Simulation summary

HSE06 run on Mg3TeO6 (R-3) finished: cell volume per atom = 11.0 Å³ per atom
r2SCAN run on BaLuCuFeO5 (P4mm) finished: ρ_calc = 7.49 g/cm3, energy relative to competing phases = 10 meV/atom, atomisation energy per atom = 5.65 eV atom⁻¹
r2SCAN run on Pd7BiAs2 (I4/mmm) finished: formation energy per atom = -0.33 eV atom⁻¹
r²SCAN+rVV10 run on NaNd(CO3)2 (001) surface (Pmc21) finished: surface energy γ = 0.81 J m⁻²
Boltzmann equation in r²SCAN+rVV10 run on BiSe2 (C2/m) finished: ratio of coherence conductivity κc to total lattice thermal conductivity κL at 300 K (BTE with the r2SCAN functional) = 11.10 %, κL,max/κL,min at 300 K (r2SCAN, BTE) = 4.10, r2SCAN BTE phonon thermal conductivity κph in the direction of poorest heat conduction at 300 K = 0.48 W m⁻¹ K⁻¹, r2SCAN Boltzmann-equation mean phonon linewidth relative to frequency at 300 K = 3.76 %, mean κ_lat at T = 300 K obtained by solving the phonon Boltzmann equation with r2SCAN force constants = 1.18 W m⁻¹ K⁻¹
r²SCAN+rVV10 run on NaY(SeO3)2 (Pna21) finished: G = 24 GPa, Young's modulus (Y) = 61 GPa
r2SCAN run on Sr2GeO4 (P21/c) finished: ρ_calc = 4.95 g/cm3, energy relative to competing phases = -51 meV/atom, atomisation energy per atom = 5.41 eV atom⁻¹
Boltzmann transport at a constant relaxation time (r²SCAN's bands fitted to HSE06's, with spin-orbit coupling) run on Pb2SeS (R-3m), temperature: 600, bands: hse06, doping: 20 finished: CRTA Seebeck coefficient α at an n-type carrier density of 10²⁰ cm⁻³ and 600 K = -98 uV/K, conductivity effective mass at an electron concentration of 10²⁰ cm⁻³ and 600 K = 0.18 m₀, Fermi surface complexity factor at 600 K for an electron concentration of 10²⁰ cm⁻³ = 3.1, maximum n-type power factor at 600 K (τ = 10 fs) = 15.1 μW/(cm K²), best-axis power factor S²σ at optimal electron doping at 600 K for a relaxation time of 10 fs = 15.2 μW/(cm K²), ratio of the maximum n-type power factor along the best axis to the worst-axis power factor at the same carrier concentration and 600 K = 1.0
rev-vdW-DF2 run on Y2Au (Pnma) finished: cell volume per atom = 25.8 Å³ per atom; vs measured: volume 26.05 Å³/atom (293 K, diffraction)
Boltzmann equation in the hybrid HSE06 run on AgIn3As2Te2 (P-4m2) finished: relative coherence contribution to the lattice thermal conductivity at 300 K (BTE, HSE06) = 2.42 %, mean frequency-normalised phonon linewidth at 300 K from HSE06 Boltzmann transport = 2.42 %
HSE06+D3 run on K2Na3SiP3 (Pnma) finished: cell volume per atom = 23.5 Å³ per atom; vs measured: volume 25.05 Å³/atom (diffraction)
r2SCAN run on Zr3Rh3Al (Cmcm) finished: Allen-Dynes logarithmic average frequency ωln calculated with the r2SCAN functional = 13.0 meV, λL (clean limit) = 73 nm, r2SCAN superconducting coherence length in the clean limit = 123 nm, spread of SC gap Δ(k) over the FS, r2SCAN = 35 %, r2SCAN-calculated λ × mean-squared phonon energy = 153 meV²
r2SCAN run on Cu2ZnSiTe2S2 (C2) finished: electronic part of the relative permittivity at the r²SCAN level = 8.79
r2SCAN run on Zn3Sb2 (P-4m2) finished: cell volume per atom = 24.4 Å³ per atom
r2SCAN run on Gd3AlO (111) surface (Pm-3m) finished: surface energy γ = 1.14 J m⁻²
r²SCAN+rVV10 run on PtSe2 (P-3m1), temperature: 300 finished: proportion of heat-carrying phonon scattering due to four-phonon interactions in an r2SCAN BTE calculation at 300 K = 4.2 %, phonon mean-free-path at a normalised accumulated thermal conductivity of 0.5 at 300 K (Peierls–Boltzmann equation, r²SCAN) = 87.0 nm
r2SCAN run on CaPtF6 (R-3) finished: G = 14 GPa, Young's modulus (Y) = 34 GPa
r²SCAN+rVV10, averaged at 300 K run on Y2BeO4 (Pnma) finished: average effective mass of holes = 2.64 m₀
r2SCAN run on La3GaSe6 (Cmc21) finished: computed EP at the smallest direct gap = 0.04 eV
r²SCAN+rVV10 run on CsP3O8 (P-3) finished: total magnetic moment per atom = 0.00 μ_B/atom
r2SCAN run on CaY2O4 (Pnma), (001) surface finished: ionization potential = 6.03 eV
HSE06 run on Bi2Si2O7 (C2/m) finished: computed band-gap energy = 3.49 eV
r²SCAN, from the Fermi surface run on Sc2GeTe (R-3m) finished: directionally averaged Drude plasma energy = 2.18 eV
r2SCAN run on PrMgSn (I4/mmm) finished: intermediate principal plasma energy normalized to the largest = 1, fraction of incident solar radiation absorbed by a flat surface = 52 %, T_vis (daylight, 10 nm thick film) = 30 %, plasmonic FOM (−Re ε/Im ε) at 633 nm = 0.00, optical reflectivity at a wavelength of 633 nm = 44 %, difference in %R between polarizations (λ = 633 nm) = 3 points